DFT results

wurtzite BP (space group P63mc), (10-10) surface, 8.3 Å film
functional: HSE06@PBE
theoretical direct band gap: 2.615 eV
observed: BP (F-43m): smallest direct gap = 4.25 eV (film, photo- and electroreflectance)

Fe2Ir5Ni2, slab model of the (001) surface, thickness: approx. 11 Å, indexing: ordered cell, substitution: Cu for outermost Fe
functional: HSE06
theoretical E_g: 0.00 eV

CaGa4 (space group I4/mmm), Sr substituting for Ca, 1 in 9
functional: PBEsol
ΔE_sub: -0.25 eV

TaNbCN (space group P3m1)
functional: HSE12s
DOS near E_F (about ±0.4 eV): 0.308 states/eV per atom

BiSbSnTe4, neutral antisite Te on the Sb sublattice (Te_{Sb}) in a sheet, 28-atom supercell
functional: HSE06
remark: doubtful: a hybrid seldom loses a moment, so this one has probably kept a false state from its start
theoretical maximum bandgap in the neighbourhood of the Fermi energy: 0.394 eV
theoretical E_LUMO − E_HOMO: 0.000 eV
cell spin magnetic moment: 0.000 μB
highest spin magnetic moment among all atomic sites: 0.000 μB

NSbZn (space group #8)
functional: OFR2
remark: doubtful: the average over energy may be far from the value at the Fermi level itself, and can even change the other way
DOS near E_F (about ±0.4 eV): 0.199 states/eV per atom

Ge3Ti5 (space group #69), neutral vacant Ge site (Va_{Ge}) (10-fold site), titanium-rich, 32 atoms/cell
functional: PBEsol
defect formation energy: 2.81 eV

Co2FePt, slab model of the (100) surface, roughly 7 Å in thickness, outermost Fe sites occupied by Cu
functional: HSE06
DOS near E_F (about ±0.2 eV): 0.232 states/eV per atom
spin polarisation near the Fermi level: -16.48 %
highest spin magnetic moment among all atomic sites: 3.394 μB

Ba2Se3Sr2Te (space group #47)
functional: AM05
remark: doubtful: it includes the strain energy of another functional's geometry
formation energy from the elements: -1.90 eV/atom

Ge2NiPd2V (space group #11), (100) surface, film 12.4 angstroms in thickness
functional: r2SCAN
WF: 4.61 eV

Co4CuGa5 (space group #123)
functional: HSE06
DOS near E_F (about ±0.2 eV): 0.289 states/eV per atom
spin polarisation near the Fermi level: -16.35 %
highest spin magnetic moment among all atomic sites: 1.171 μB

YAuAgIn (space group F-43m), (110) surface, 7.3 Å film
functional: PBEsol
surface formation energy: 1.13 J/m^2

Au2Al (space group Cmc21), (010) surface, 4.4 Å film
functional: PBEsol
DOS near E_F (about ±0.2 eV): 0.326 states/eV per atom

CoGa2 (space group #139)
functional: HSE06
remark: doubtful: it includes the strain energy of another functional's geometry
formation energy from the elements: -0.01 eV/atom

Ga2HfY2 (space group #127), (100) surface, film 10.9 angstroms in thickness
functional: HSE12s
theoretical E_g: 0.00 eV

As6Sc5Ti (space group #12), neutral vacant Sc site (Va_{Sc}) (site 2 of 3), 36-atom supercell
functional: r2SCAN
average outward breathing displacement of the defect's nearest neighbours: 0.002 Å
maximum change in position of a host atom: 0.065 Å